According to HISS, Co2PdPt5 (I4/mmm) has a mean atomic volume of 15 A^3/atom.

According to GAM, Cu3Au-type Pt3Cd has a mean atomic volume of 17 A^3/atom.

At the LDA level, Mg4IrAgGe2 (P-6m2) shows a mean atomic volume of 18 A^3/atom.

According to r2SCAN, Hg2Zn2Se3Te (Cm) has a mean atomic volume of 27 A^3/atom.

According to r2SCAN, ScSb2O4Cl (P4/mmm) has a mean atomic volume of 15 A^3/atom.

At the SCAN level, Al2PAs (R3m) (biaxially strained by +1.5% in the (0001) plane) shows a mean atomic volume of 22 A^3/atom.

According to PBEsol, Ga2AlP3 (I-4m2) (biaxially strained by +2% in the (001) plane) has a mean atomic volume of 21 A^3/atom.

According to SevenNet-l3i5 (machine-learned potential), antiperovskite Mg3NAs (Pm-3m) has a mean atomic volume of 15 A^3/atom.

According to LDA, SrYAu2Ga2 (P-3m1) has a mean atomic volume of 22 A^3/atom.

According to r2SCAN, In2AlGaB2N6 (P1) (under 3 GPa) has a mean atomic volume of 11 A^3/atom.

According to r2SCAN, In4LaY (F-43m) has a mean atomic volume of 26 A^3/atom.

According to r2SCAN+D3(BJ), Pt3TeS2Se3 (Cm) has a mean atomic volume of 21 A^3/atom.

At the LDA level, MgCd3Te2SSe (Pm) shows a mean atomic volume of 29 A^3/atom.

According to MACE-MPA-0 (machine-learned potential), Au2CuSi (P4/mmm) has a mean atomic volume of 16 A^3/atom.

According to r2SCAN+D3(BJ), GaAsSiTe (P3m1) has a mean atomic volume of 26 A^3/atom.

According to PBEsol, Mg5ZnO6 (R32) (biaxially strained by -0.5% in the (0001) plane) has a mean atomic volume of 11 A^3/atom.

When AgTlI2 (I4/mcm) at ambient pressure is measured, the volume is 33.30 Å³/atom (diffraction). According to optPBE-vdW, AgTlI2 (I4/mcm) (at 3 GPa) has a mean atomic volume of 32 A^3/atom.

At the PBEsol level, Y2Cu2Sn2Se5S (P1) shows a mean atomic volume of 23 A^3/atom.

At the SevenNet-l3i5 (machine-learned potential) level, Cd3Zn4Se7 (R3m) shows a mean atomic volume of 26 A^3/atom.

According to HSE06, In2GaNAs2 (P3m1) has a mean atomic volume of 22 A^3/atom.

According to r2SCAN, Cu2CdSiSeTe3 (Cm) ([100] axis strained uniaxially by -3%) has a mean atomic volume of 26 A^3/atom.

At the PET-OMat-S (machine-learned potential) level, LaO2 (Fm-3m) shows a mean atomic volume of 16 A^3/atom.

According to PBEsol, TiNbAu (P4/nmm) has a mean atomic volume of 17 A^3/atom.

According to r2SCAN+D3(BJ), Hf2TiSe3S3 (P1) (under 6 GPa) has a mean atomic volume of 20 A^3/atom.

According to PBEsol, La3Y2Si2O12 (C2/m) has a mean atomic volume of 13 A^3/atom.

At the r2SCAN level, HfZrMo2Si2 (I4mm) shows a mean atomic volume of 17 A^3/atom.

As measured, TiIr (P4/mmm) has a volume of 15.21 Å³/atom (diffraction). According to PBEsol, TiIr (Pm-3m) has a mean atomic volume of 15 A^3/atom.

According to HSE06, ZrNbAs (I4/mmm) (biaxially strained by +1.6% in the (001) plane) has a mean atomic volume of 19 A^3/atom.

According to r2SCAN, Be2Mg2STe3 (Pmm2) has a mean atomic volume of 25 A^3/atom.

As measured, LuVO4 (I41/amd) has a volume of 12.80 Å³/atom (298 K, diffraction). According to r2SCAN+D3(BJ)-ATM, scheelite LuVO4 has a mean atomic volume of 11 A^3/atom.

According to r2SCAN, In3Ga3P4Sb2 (P3m1) has a mean atomic volume of 26 A^3/atom.

At the PBEsol level, MgGaAlSeS2Te (P1) shows a mean atomic volume of 25 A^3/atom.